Formula	Space group	Case	experiment	Functional	Remark	Result
GaAlZnSe<sub>2</sub>Te<sub>2</sub>	C2	-	-	TASK	doubtful	hole mass (harmonic mean over directions) 0.319 m_e
Pt2Al	I4/mmm	-	-	PBEsol	-	density of states within about 0.2 eV of the Fermi level 0.352 states/eV per atom; mean Fermi velocity 8.759 10⁵ m/s; shear modulus (Hill average) 71.06 GPa; Young's modulus (Hill average) 193.2 GPa; Poisson's ratio (Hill average) 0.360; longitudinal speed of sound in a polycrystal 4.495 km/s
Hg<sub>4</sub>S<sub>2</sub>SeTe	P-4m2	-	-	PBEsol	-	lowest optical phonon at the zone centre (negative if imaginary) 16.54 cm⁻¹
GaFeI<sub>6</sub>	Cm	at 0.5 GPa	-	HSE06+D3	-	net magnetic moment 0.62 μB per atom
NbTaMn<sub>4</sub>O<sub>9</sub>	P3c1	lattice fixed to that of Mg<sub>4</sub>TaNbO<sub>9</sub>	-	HSE06	-	calculated band gap 2.70 eV
AlB2-type chromium diboride	-	ε<sub>biax</sub> = +2% in the (0001) plane, all other strains zero	-	HSE06	-	net magnetic moment 0.79 μB per atom
MoWO6	P4mm	-1% biaxial strain in the (001) plane	-	AM05	-	calculated smallest direct gap 0.155 eV
Al<sub>2</sub>Ir<sub>2</sub>Fe<sub>2</sub>MnTi	Fmm2	-	-	PBEsol	-	density of states within about 0.4 eV of the Fermi level 0.550 states/eV per atom; spin polarisation near the Fermi level 68.23 %; largest spin moment on one atom 2.770 μB; energy relative to the P-4m2 order with 100% unlike pairs 35.18 meV/atom
InFe<sub>2</sub>Si	P4/mmm	FM	-	LDA	-	density of states within about 0.4 eV of the Fermi level 1.013 states/eV per atom; spin polarisation near the Fermi level -34.36 %; largest spin moment on one atom 0.623 μB
InNi<sub>2</sub>PdSb	P3m1	-	-	LDA	doubtful: it includes the strain energy of another functional's geometry	formation energy -0.28 eV per atom
Cr<sub>7</sub>Mo	I4/mmm	at 6 GPa	-	MACE-MPA-0 (machine-learned potential)	-	bulk modulus 255 GPa
Sn<sub>2</sub>Te<sub>3</sub>	R-3m	+3% biaxial strain parallel to (0001)	-	HSE06	-	density of states within about 0.2 eV of the Fermi level 0.310 states/eV per atom
Co<sub>5</sub>Zr<sub>4</sub>Mg	P4/mmm	-	-	PBEsol	-	volume 15.2 Å³ per atom
Cu<sub>3</sub>AgPd<sub>2</sub>	Fddd	-	-	PBEsol	-	formation energy -0.04 eV per atom
WMn<sub>3</sub>O<sub>6</sub>	R-3	-0.5% strain applied along the [11-20] axis	-	rSCAN	not the ground state	net magnetic moment 1.50 μB per atom
Ni3Ag2PtCu9	Cm	-	-	EAM (force field)	without LO-TO splitting	highest zone-center phonon frequency 262 cm⁻¹
CdPbP2	P-4m2	-	-	HSE06	doubtful: it includes the strain energy of another functional's geometry	formation energy 0.07 eV per atom
Ni<sub>5</sub>Co<sub>3</sub>	P4/mmm	lattice fixed to that of Co<sub>3</sub>Cu<sub>5</sub>	-	HSE06	-	calculated band gap 0.00 eV
Pb<sub>6</sub>ZnBa	P4/mmm	lattice fixed to that of BaZnIn<sub>6</sub>	-	PBEsol	doubtful	density of states within about 0.2 eV of the Fermi level 0.400 states/eV per atom
FeScO<sub>3</sub>	R-3c	-	-	PBEsol+DMFT	-	calculated band gap 2.81 eV
C<sub>8</sub>H<sub>7</sub>BrO<sub>2</sub>	P-1	+1% biaxial strain parallel to (001)	C8H7BrO2 (P-1): a = 7.11, b = 7.747, c = 7.835 Å (single crystal, 173 K, single-crystal X-ray diffraction, on the paper's own axes)	r2SCAN+D3(BJ)	-	lattice constant a 7.147 Å; lattice constant b 7.729 Å; lattice constant c 7.705 Å; density 1.886 g/cm³; mean distance to the nearest neighbour 1.186 Å; shortest distance from C to its first shell of neighbours 1.081 Å
Ga<sub>2</sub>CuPd	P4/mmm	-	-	HSE06	-	bulk modulus 123 GPa
In<sub>3</sub>Y<sub>6</sub>O<sub>2</sub>	I4/mmm	+1.6% biaxial strain parallel to (001)	-	r²SCAN	-	strain normal to the (001) plane -1.369 %
BaGe<sub>7</sub>P<sub>12</sub>	R-3	+2% biaxial strain parallel to (0001)	unstrained BaGe7P12 (R-3): band gap 1.6 eV (powder, diffuse reflectance)	r²SCAN	-	calculated band gap 1.21 eV
ScCuS2	R-3m	-	ScCuS2 (P3m1): volume 18.40 Å³/atom (diffraction)	PBEsol	-	volume 21.1 Å³ per atom
BiSr<sub>2</sub>I	P4/mmm	-	-	PBEsol	without LO-TO splitting	highest zone-center phonon frequency 129 cm⁻¹
Sc<sub>8</sub>AsP<sub>5</sub>Se<sub>2</sub>	Immm	-	-	r²SCAN	-	density of states within about 0.4 eV of the Fermi level 0.253 states/eV per atom
SnBi<sub>2</sub>CaO<sub>6</sub>	R3	-	-	LDA	-	mean electron effective mass 1.13 electron masses
Mn<sub>4</sub>NbZr<sub>3</sub>	Pmmm	-	-	MACE-MPA-0 (machine-learned potential)	-	bulk modulus 131 GPa
Ta<sub>2</sub>HfS<sub>2</sub>Se<sub>4</sub>	P3m1	+4.5% biaxial strain parallel to (0001)	-	rev-vdW-DF2	-	density of states within about 0.2 eV of the Fermi level 0.713 states/eV per atom; energy relative to the unstrained cell 52.10 meV/atom; mean in-plane stress, positive in tension 7.668 GPa
NiAs-type SnPt	-	-	-	PBEsol	-	density of states within about 0.2 eV of the Fermi level 0.364 states/eV per atom; mean Fermi velocity 9.804 10⁵ m/s; shear modulus (Hill average) 47.69 GPa; Young's modulus (Hill average) 129.2 GPa; elastic constant C11 186.9 GPa; elastic constant C12 136.7 GPa
Zn<sub>2</sub>Mg<sub>3</sub>STe<sub>4</sub>	R3m	lattice fixed to that of Cd<sub>3</sub>Zn<sub>2</sub>STe<sub>4</sub>	-	r²SCAN	-	mean distance to the nearest neighbour 2.662 Å; mean distance from the Mg site to its 4 nearest neighbours 2.754 Å